Calculated properties

bismuth monotelluride (R-3m) by GFN1-xTB (tight binding) (remark: doubtful: it relaxed to a cell whose proportions differ from the given one's by over 8%) → energy relative to the P-3m1 structure 159.9 meV/atom
ordered TiS1.5Se0.5 (P3m1), under 1 GPa by PBE+D3(BJ) → lattice constant a 3.371 Å, lattice constant c 11.38 Å, density 4.017 g/cm³, mean distance to the nearest neighbour 2.423 Å, mean distance from the Ti site to its 6 nearest neighbours 2.438 Å
W4Ag3 intermetallic (Fmm2), uniaxial strain ∥ [001]: -4.5%, transverse dimensions constant by EAM (force field) → energy relative to the unstrained cell 34.72 meV/atom, uniaxial stress, positive in tension -15.46 GPa
SnSiWO6 (R3) by rev-vdW-DF2 → density 6.012 g/cm³, mean distance to the nearest neighbour 1.853 Å, lattice constant a 5.444 Å, lattice constant c 13.78 Å, mean distance from the W site to its 6 nearest neighbours 1.953 Å
Ge4 Pb1 Si2 Zr1 (Pm) by LDA (remark: doubtful: it includes the strain energy of another functional's geometry) → formation energy 0.1 eV per atom
Ce3Ga intermetallic (Pm-3m) by PBEsol → density of states within about 0.2 eV of the Fermi level 3.193 states/eV per atom, mean Fermi velocity 1.361 10⁵ m/s
MgLa6Al (P4/mmm), +2% uniaxial strain along [001] by PBEsol → density of states within about 0.2 eV of the Fermi level 1.307 states/eV per atom, energy relative to the unstrained cell 1.651 meV/atom, uniaxial stress, positive in tension 0.841 GPa
Nb2AlC MAX phase (P63/mmc) by LDA → density of states within about 0.2 eV of the Fermi level 0.410 states/eV per atom
Co3Fe (C2/m), +2.4% biaxial strain in the (001) plane by PBEsol → net magnetic moment 1.8 μB per atom
strontium titanium tin oxide (Sr2TiSnO6) (P4/mmm) by PBEsol → formation energy -2.8 eV per atom
ordered Sn0.5Ge0.5O2 (Pmn21), under biaxial strain of -3% in the (010) plane by rigid-ion Morse (force field) → volume 10 Å³ per atom
WMo2Ni2 intermetallic (C2/m), +2% strain applied along the [100] axis by PET-OMat-S (machine-learned potential) → volume 14 Å³ per atom
ordered Sc0.5In0.5N (Cm) by PET-MAD-S 1.6+D3(BJ) (machine-learned potential) → shear modulus (Hill average) 125.0 GPa, Young's modulus (Hill average) 310.4 GPa
Ni2Au3Al3 intermetallic (P4mm) by r2SCAN → volume 15 Å³ per atom
C54-titanium disilicide, under 3 GPa by PBE → density of states within about 0.2 eV of the Fermi level 0.362 states/eV per atom
HfTaGe2Si2 (C2) by rSCAN → density of states within about 0.2 eV of the Fermi level 0.271 states/eV per atom
C2 Si1 Ti1 (P3m1), at the lattice parameters of HfSiC2 by PBEsol (remark: without LO-TO splitting) → highest zone-center phonon frequency 699 cm⁻¹
C1 Na1 Sb1 Ti2 (P4/mmm) by PBEsol → lowest optical phonon at the zone centre (negative if imaginary) 44.20 cm⁻¹
CoPdSi2 (P21) by PBEsol → shortest distance from Pd to its first shell of neighbours 2.426 Å, longest distance from Pd to its first shell of neighbours 2.855 Å
tungsten rhenium sulfide (WReS4), free-standing 2D crystal by r2SCAN → density of states within about 0.2 eV of the Fermi level 0.430 states/eV per atom
Ag (Im-3m) by PBE → volume 18 Å³ per atom [experiment: Ag (Fm-3m): volume = 16.87 Å³/atom (diffraction)]
VHfZrNbO8 (I-4) by r2SCAN → net magnetic moment 0.2 μB per atom
TiCoAl2 (P4/mmm) by MACE-MPA-0 (machine-learned potential) (remark: without LO-TO splitting) → highest zone-center phonon frequency 331 cm⁻¹
AuIn intermetallic (R-3m) by SevenNet-0 (machine-learned potential) (remark: doubtful: it relaxed to a cell whose proportions differ from the given one's by over 8%) → formation energy -0.1 eV per atom [experiment: AuIn (phase not stated): formation enthalpy = -10.8 kcal/mol (298.15 K)]